{"formula": "Pt2GeSi", "sg": "Pmn21", "xc": "WC", "density of states within about 0.2 eV of the Fermi level [states/eV per atom]": 0.251}
{"formula": "Sr2TiSnO6", "sg": "P4mm", "xc": "PBE", "theoretical smallest direct gap [eV]": 3.344}
{"formula": "Au3Si", "sg": "Fm-3m", "xc": "r2SCAN", "lowest optical phonon at the zone centre (negative if imaginary) [cm⁻¹]": -89.03}
{"formula": "L10 PtFe", "sg": "P4/mmm", "case": "-1.5% biaxial strain in the (110) plane", "xc": "PBEsol", "remark": "not the ground state", "volume [Å³/atom]": 13.1, "expt.": "unstrained PtFe (P4/mmm): volume 13.70 Å³/atom (diffraction)"}
{"formula": "M'-yttrium tantalate", "sg": "P2/c", "xc": "GW (G₀W₀@PBE)", "theoretical smallest direct gap [eV]": 6.192, "expt.": "YTaO4 (C2/c): optical gap 5.0 eV (single crystal, absorption edge from Tauc plots of polarized transmittance)"}
{"formula": "ScInN2", "sg": "P4/mmm", "xc": "LDA+SOC", "remark": "doubtful", "hole mass (harmonic mean over directions) [m_e]": 0.512}
{"formula": "cubic caesium cadmium chloride", "xc": "GW (G₀W₀@LDA)", "theoretical smallest direct gap [eV]": 4.111, "expt.": "CsCdCl3 (P63/mmc): optical gap 4.75 eV (optical absorption)"}
{"formula": "GaAlO3", "sg": "R32", "xc": "GW (G₀W₀@PBE)", "theoretical smallest direct gap [eV]": 6.027, "expt.": "GaAlO3 (alloy, R-3c): band gap 6.45 eV (film, XPS energy-loss onset)"}
{"formula": "YV2CoH6", "sg": "Amm2", "case": "on the lattice of ScV2CoH6", "xc": "r²SCAN+rVV10", "density of states within about 0.2 eV of the Fermi level [states/eV per atom]": 0.470}
{"formula": "cubic perovskite lead zirconium oxide", "case": "optimization started from an orthorhombic Pmmm cell", "xc": "PBEsol", "theoretical band gap [eV]": 2.29}
{"formula": "berndtite (tin(IV) sulfide)", "sg": "P-3m1", "xc": "MACE-MPA-0+D3(BJ) (machine-learned potential)", "lowest optical phonon at the zone centre (negative if imaginary) [cm⁻¹]": 200.8}
{"formula": "ZrPtSe4", "case": "freestanding sheet", "xc": "HSE06", "electron affinity [eV]": 4.68}